Computed values

| formula | space group | system | experiment | method | remark | result |
|---|---|---|---|---|---|---|
| ordered Ga0.2Al0.8Sb | #44 | neutral Al vacancy | - | r2SCAN meta-GGA | - | vacancy-induced change in total magnetic moment 0.00 μ_B |
| Cu2CdGeTeS3 | #8 | Cu-on-Cd antisite defect | - | a hydrogen-like model (on r²SCAN's band mass) | a hydrogen-like estimate | acceptor level above the VBM 0.05 eV; depth of the defect's deepest level from the nearer band edge 0.05 eV |
| V3SiN | #63 | - | - | r²SCAN+rVV10 | - | enthalpy of formation -0.94 eV/atom |
| Co3Ga2Ge2 (1 1 4) | #71 | - | - | r²SCAN+rVV10 | - | specific surface energy 1.50 J/m² |
| Zn2SiSe4 | #82 | - | - | HSE06 hybrid DFT | - | average volume per atom 23.6 Å³/atom |
| Mg3CdSe4 | P-43m | interstitial Pd | - | r²SCAN+rVV10 | - | binding energy Eb of one inserted Pd atom -1.15 eV; change in cell volume induced by one extra palladium atom 4.8 Å^3; M_tot(host cell + one Pd atom) − M_tot(host cell) 0.00 μ_B |
| CaMg8Hg15Cd8S32 (1 0 0) | #82 | - | - | r2SCAN meta-GGA | - | specific surface energy 0.92 J/m² |
| Ag2InGaSe4 | #82 | - | - | r²SCAN+rVV10 | - | volumetric mass density 5.70 g/cc; decomposition energy (negative if stable) 1 meV atom⁻¹; atomization energy per atom 3.35 eV/atom |
| trinickel boride (Ni3B) | #62 | (2 1 0)-oriented surface, nonmagnetic calculation | - | r²SCAN+rVV10 | - | specific surface energy 3.18 J/m² |
| GaSn2Sb (1 0 0) | #122 | - | - | r²SCAN+rVV10 | - | specific surface energy 0.67 J/m² |
| Hg8Zn3FeSe12 | #1 | - | - | r²SCAN+rVV10 | - | volumetric mass density 7.30 g/cc; decomposition energy (negative if stable) 33 meV atom⁻¹; atomization energy per atom 2.39 eV/atom |
| SrRh6B4 | #191 | - | - | r2SCAN meta-GGA | - | average volume per atom 14.1 Å³/atom |
| SrSn3S4 | #6 | - | - | r²SCAN+rVV10 | - | volumetric mass density 4.77 g/cc; decomposition energy (negative if stable) 32 meV atom⁻¹; atomization energy per atom 4.07 eV/atom |
| Mn2FeReO6 | #14 | - | - | r²SCAN+U | - | volumetric mass density 6.90 g/cc; decomposition energy (negative if stable) 58 meV atom⁻¹ |
| Y3In | #194 | neutral Y vacancy, Y-rich limit | - | r2SCAN meta-GGA | - | E_form 1.10 eV |
| SrWN3 | P1 | - | - | HSE06 hybrid DFT | - | calculated bandgap 1.99 eV |
| cubic vanadium(II) oxide | - | nonmagnetic calculation | VO (face-centred cubic, Fm-3m): formation enthalpy -431.8 kJ/mol (298 K) | r2SCAN meta-GGA | - | enthalpy of formation -1.63 eV/atom |
| Sc2Ir2O7 | #227 | - | - | r2SCAN meta-GGA | - | K0 228 GPa |
| TmFe2Al | P63/mmc | (10-10) surface | - | r2SCAN meta-GGA | - | specific surface energy 1.71 J/m² |
| Ag2CdSiSeS3 | #8 | - | - | HSE06 hybrid DFT | - | calculated bandgap 1.87 eV |
| BaLu2Se4 | #62 | - | - | DD-r²SCANH with spin-orbit coupling | - | calculated bandgap 2.40 eV |
| Cs2Sn2Se5 | #15 | - | - | r²SCAN+rVV10 | - | average volume per atom 33.2 Å³/atom |
| Ti3IrN (1 1 0) | #63 | - | - | r2SCAN meta-GGA | - | work function 3.53 eV |
| MgCd2Se3 | #44 | - | - | r²SCAN+rVV10 | - | shear elastic modulus 15 GPa; elastic modulus (E) 42 GPa |
| Zr2ON2 | #12 | - | - | HSE06 hybrid DFT | - | calculated lowest direct bandgap 3.16 eV; calculated band gap with SOC 2.89 eV |
| Ca4Ta6O19 | #197 | Zr incorporated on the Ta sublattice | - | the study of a defect (r²SCAN, against HSE06's band edges) | - | impurity formation energy for a Fermi level at the center of the band gap 0.36 eV |
| K3GdBr3Cl3 | #4 | - | - | an estimate of Ce³⁺'s light (r²SCAN+U ΔSCF and a learned potential's force constants) | - | estimated Ce³⁺ Stokes shift 0.12 eV; est. emission FWHM per band (Ce³⁺ doublet, 300 K) 132 meV |
| Bi2GeTe4 | #166 | start: r²SCAN | band gap 0.18 eV | GW (G0W0 from r²SCAN) | - | calculated bandgap 0.74 eV |
| pyrite ferrous disulfide | #205 | nonmagnetic calculation | FeS2 (Pa-3): density 5 g/cm³ (298 K), cohesive energy 1152.1 kJ/mol, or 3.9802 eV per atom (298.15 K, atomisation enthalpy at 298 K) | r²SCAN+rVV10 | - | volumetric mass density 5.10 g/cc; atomization energy per atom 4.26 eV/atom |
| NbNi2 (3 1 1) | #227 | - | - | r2SCAN meta-GGA | - | work function 4.44 eV |
| MgRhO3 | #11 | - | - | r2SCAN meta-GGA | - | enthalpy of formation -1.66 eV/atom |
| FeNiPt2 | P4/mmm | double counting: fixed, kelvin: 600 | - | r²SCAN+DMFT at 600 K with a fixed double counting | - | relative DMFT spectral weight of the magnetic ions at the poorer gap edge (taken as 0 for no gap or a gap set by a wide band) 0.00 % |